DFT results

Task: estimate the HSE06 result for Cu2CdGeTe4 (I-42m) (at 0.5 GPa).
Answer: mean atomic volume 28.6 Å^3/atom

Q: What does HSE06 give for AuCrO2 (gold chromium oxide) (P63/mmc) (remark: not the ground state)?
A: The computed bandgap is 2.18 eV.

Q: What does HSE06 give for RbAuS (rubidium gold sulfide) (P-6m2)?
A: The mean density of states in a window of roughly ±0.2 eV centred on E_F is 0.038 states/eV per atom.

Task: estimate the PET-OMat-S (machine-learned potential) result for intermetallic Co4Zn (I4/m) (pressure: 4 GPa).
Answer: mean atomic volume 11.1 Å^3/atom

Q: What does HSE06 give for Rh2CuSi2 (P4/mbm)?
A: The lowest optical phonon frequency at Γ (imaginary shown as negative) is 48.60 cm^-1.

Task: estimate the r2SCAN result for intermetallic SrNi2Cd (R-3m) (remark: without LO-TO splitting).
Answer: ω_max(Γ) 238 cm^-1

Task: estimate the SOGGA result for Cd2SiO4 (P-3m1).
Answer: mean atomic volume 13.1 Å^3/atom

Task: estimate the r²SCAN+SOC result for V3Al (P4/mmm).
Answer: formation enthalpy -0.19 eV/atom

Task: estimate the LDA result for Ca3TaN3 (Cmcm) (remark: doubtful).
Answer: ε_∞ (isotropic average) 11.47 and zero-frequency electronic refractive index (directional average) 3.387

Q: What does MACE-MPA-0 (machine-learned potential) give for HfGeO4 (Pmn21) (remark: without LO-TO splitting)?
A: The ω_max(Γ) is 801 cm^-1.

Task: estimate the r2SCAN result for ordered BeSn0.5Ge0.5As2 (I-4) ((001) biaxial strain, ε_∥ = +2%, ε_⊥ = 0).
Answer: computed minimum direct band gap 1.216 eV

Task: estimate the r²SCAN+SOC result for intermetallic SrCd2PtPb (I4mm) (lattice parameters set to SrMg2PtPb values).
Answer: computed bandgap 0.00 eV

Task: estimate the r2SCAN result for MgZr3 (I4/mmm) (remark: without LO-TO splitting).
Answer: ω_max(Γ) 268 cm^-1

Task: estimate the HSE06 result for SnTe (tin telluride) (Pnma) (biaxial ε_∥ = -3%, (100) plane).
Answer: computed bandgap 0.00 eV
In the lab, SnTe (phase not stated) shows a band gap of 0.3 eV (8e+20 carriers per cm³, 4.2 K, p-type, tunnelling).

Q: What does r2SCAN give for Zr6GaSb (zirconium gallium antimonide) (Pm-3) (remark: doubtful)?
A: The electron-phonon coupling constant λ is 1.130 and the mean free path of electrons at 300 K is 1.197 nm.

Q: What does PET-MAD-S 1.6 (machine-learned potential) give for intermetallic IrCu2Al3 (P-3m1)?
A: The elastic constant C44 is 52.13 GPa, the isotropic Poisson ratio (VRH) is 0.310, the speed of sound (longitudinal, polycrystalline) is 5.228 km/s, the isotropic aggregate V_S is 2.743 km/s and the Θ_D (elastic) is 387.6 K.

Task: estimate the HSEsol result for intermetallic Nb2Pd (P4/nmm).
Answer: mean atomic volume 16.5 Å^3/atom

Task: estimate the PET-OMAD-S (machine-learned potential) result for intermetallic ZrWAg (P4/nmm).
Answer: polycrystalline shear modulus in the Voigt-Reuss-Hill approximation 48.72 GPa, Young's modulus (Voigt–Reuss–Hill average) 131.7 GPa, elastic constant C11 227.2 GPa, elastic constant C12 126.2 GPa, elastic constant C13 135.8 GPa and elastic constant C33 141.7 GPa

Q: What does PET-OMat-S (machine-learned potential) give for intermetallic Mg4NiCu (I422)?
A: The mean atomic volume is 17.5 Å^3/atom.

Q: What does r2SCAN give for BaSrCrTaO6 (F-43m) (remark: not the ground state)?
A: The mean atomic volume is 12.7 Å^3/atom.

Q: What does PBEsol give for Mg2BN2I (C2/c)?
A: The lowest optical phonon frequency at Γ (imaginary shown as negative) is 56.39 cm^-1, the ε_∞ (isotropic average) is 4.442 and the zero-frequency electronic refractive index (directional average) is 2.107.

Task: estimate the LDA result for ordered In0.25Ga0.75P0.75Sb0.25 (P3m1) (biaxial ε_∥ = -0.8%, (11-20) plane).
Answer: energy relative to the unstrained structure 1.242 meV/atom and mean in-plane stress (negative in compression) -1.104 GPa

Q: What does BLYP give for Ba2SnBiO6 (barium tin bismuth oxide) (Fm-3m)?
A: The computed bandgap is 0.00 eV.

Q: What does r²SCAN+D3(BJ) give for ZrTiPSe2 (P2/m)?
A: The mean atomic volume is 20.7 Å^3/atom.

Task: estimate the PET-OMat-S (machine-learned potential) result for NaBa4B3N6 (Im-3m).
Answer: mean atomic volume 18.2 Å^3/atom
In the lab, NaBa4B3N6 (Im-3m) shows a volume of 17.72 Å³/atom (diffraction).

Task: estimate the r2SCAN result for Ti3Co6NiPt2 (C2/m) (remark: doubtful).
Answer: mean atomic volume 12.5 Å^3/atom

Task: estimate the r2SCAN result for ordered Hg0.4Zn0.6S0.4Te0.6 (Imm2) (-2% [100] uniaxial strain).
Answer: mean atomic volume 27.0 Å^3/atom

Task: estimate the MS-B86bl result for CuPtAg4 (C2/m).
Answer: mean density of states in a window of roughly ±0.2 eV centred on E_F 0.316 states/eV per atom

Task: estimate the r²SCAN+D3(BJ) result for tetradymite (Bi2Te2S) (R-3m).
Answer: lowest optical phonon frequency at Γ (imaginary shown as negative) 36.01 cm^-1

Q: What does SCAN+rVV10 give for TaNi6Zn (P-6m2)?
A: The mean atomic volume is 11.3 Å^3/atom.

Task: estimate the HSE06 result for ThO2 (thorium oxide) (Fm-3m).
Answer: computed bandgap 6.16 eV
Experimentally, it has a band gap of 5.4 eV (fluorite (cubic), single crystal, spectroscopic ellipsometry).

Q: What does PBEsol give for intermetallic RuRh2Al4 (Cmmm)?
A: The mean atomic volume is 14.6 Å^3/atom.